First-principles data

r²SCAN+rVV10 gives a neutral Nb-on-Zr antisite in ZrNb2N3 [P-6m2] (supercell of 48 atoms) a density of states within about 0.4 eV of the Fermi level of 0.291 states/eV per atom.
hybrid DFT (HSE06) predicts that La2Cd2PSbO2 [P4mm] has a computed widest gap near the Fermi level of 1.416 eV and a computed gap between filled and empty levels of 1.416 eV.
r²SCAN+D3(BJ)-ATM gives Mg2Zn3S4O [C2] a formation energy of -1.44 eV per atom.
DFT (r2SCAN) gives a neutral missing Al atom (next to 9 Al and 2 Mn) in MnCoAl12 [Amm2] (supercell of 28 atoms) a density of states within about 0.4 eV of the Fermi level of 0.345 states/eV per atom.
r²SCAN+D3(BJ) gives ordered Mg0.5Zn1.5CuO3 [P31m] a volume of 11.6 Å³ per atom.
MEAM (force field) gives a (0001)-oriented surface of MnFe2Ni2 [R-3m] (4.0-Å-thick slab) a surface energy of 2.24 J/m².
DFT (LDA) predicts that neutral H at an interstitial site in Ba2AuP [R-3m] (28 atoms per supercell, pure elements as reference) (remark: doubtful: it includes the strain energy of another functional's geometry) has a formation energy of -0.49 eV.
DFT (r2SCAN) gives TiV2MoO6 [R3] (remark: doubtful) a largest spin moment on one atom of 1.965 μB.
hybrid DFT (HSE06) predicts that TlKS [Pnma] has a mean electron effective mass of 0.56 electron masses.
OFR2 predicts that CaLa2InO [P2/m] has a density of states within about 0.4 eV of the Fermi level of 0.541 states/eV per atom.
hybrid DFT (HSE06) predicts that a (110)-oriented surface of Mg5Hf3 [P4/mmm] (4.4-Å-thick slab) has a work function of 3.45 eV.
SCAN+rVV10 gives a Bi substitutional on Mo (site 3 of 3) in a sheet of ordered W0.4Mo0.6S0.4Se1.6 (site fraction 1/6) an ionization potential of 5.07 eV.
DFT (r2SCAN) predicts that a Ge substitutional on As in AsOF [Cc] (site fraction 1/12) has a net spin moment of the cell of 1 μB.
DFT (r2SCAN) gives a (0001)-oriented surface of Ag3Te [P63/mmc] (4.7-Å-thick slab) a surface energy of 0.66 J/m².
DFT-PBEsol gives a neutral In vacancy (site 5 of 7) in In7P5As2 [P1] (28-atom cell, from the pure elements) a formation energy of 3.72 eV.
DFT-PBEsol gives FeCoGaSi [F-43m] a lattice constant a of 5.575 Å, a density of 8.149 g/cm³, a mean distance to the nearest neighbour of 2.414 Å and a shortest distance between two atoms of 2.414 Å.
hybrid DFT (HSE06) predicts that a Pb substitutional on Ga (site 2 of 3) in Mg2NiGa8 [Cmmm] (site fraction 1/24) has a density of states within about 0.4 eV of the Fermi level of 0.315 states/eV per atom.
DFT (LDA) predicts that a (11-20)-oriented surface of NiAgCu2Al6 [P3m1] (4.1-Å-thick slab) (remark: doubtful: it includes the strain energy of another functional's geometry) has a surface energy of 1.48 J/m².
vdW-DF3-opt2 predicts that a Bi substitutional on Zr (13-fold site) in Zr6ZnN [P-1] (site fraction 1/18) has a density of states within about 0.4 eV of the Fermi level of 0.823 states/eV per atom.
PET-OMat-S (machine-learned potential) predicts that VSn2 [P6222] has an elastic constant C44 of 52.44 GPa, a Poisson's ratio (Hill average) of 0.248, a longitudinal speed of sound in a polycrystal of 4.277 km/s, a transverse speed of sound in a polycrystal of 2.476 km/s and an elastic Debye temperature of 302.4 K.
HSEsol+SOC predicts that Ge substituting for Al (4-fold site) in CaAgAl6 [P4/mmm] (1 in 24) has a density of states within about 0.4 eV of the Fermi level of 0.220 states/eV per atom.
DFT-PBEsol gives a La substitutional on Sr in SrMgSe2 [R-3m] (site fraction 1/7) (remark: doubtful) a net spin moment of the cell of 0.331 μB and a largest spin moment on one atom of 0.064 μB.
rev-vdW-DF2 gives a sheet of TiCl2 [Fmm2] (3 layers) a cleavage energy of 0.28 J/m².
DFT (r2SCAN) gives a (110)-oriented surface of SrLa4Ag5 [P4/mmm] (10.7-Å-thick slab) a density of states within about 0.2 eV of the Fermi level of 0.970 states/eV per atom.
DFT-PBEsol gives Ru3Ir3Co [R3m] a computed band gap of 0.00 eV.
hybrid DFT (HSE06) gives a neutral missing S atom (site 1 of 3) in a sheet of ordered PtS1.5Se0.5 (supercell of 36 atoms) (remark: doubtful) an electron affinity of 4.83 eV.
DFT-PBEsol predicts that CdGa4Bi4S [R3m] has a lowest optical phonon at the zone centre (negative if imaginary) of 21.59 cm⁻¹.
r²SCAN+D3(BJ)-ATM predicts that a (110)-oriented surface of ordered Sr2.5Ca0.5Zn2 [P4/mmm] (10.9-Å-thick slab) has a work function of 2.73 eV.
DFT-PBEsol predicts that KMnVF6 [P312] has a formation energy of -2.65 eV per atom.
hybrid DFT (HSE06) gives a neutral Sr-on-Au antisite in SrPd3Au2 [P6/mmm] (36 atoms per supercell, pure elements as reference) (remark: doubtful: it includes the strain energy of another functional's geometry) a formation energy of -0.14 eV.
hybrid DFT (HSE06) predicts that Ce substituting for Al in Al2O3 [Pbcn] (1 in 16) has a computed widest gap near the Fermi level of 3.447 eV, a computed gap between filled and empty levels of 3.064 eV, a net spin moment of the cell of 1 μB and a largest spin moment on one atom of 0.900 μB. Measurements on undoped Al2O3 (R-3c) find a band gap of 9.0 eV.
hybrid DFT (HSE06) predicts that BeZn3S2Se2 [R3m] has a computed smallest direct gap of 2.873 eV.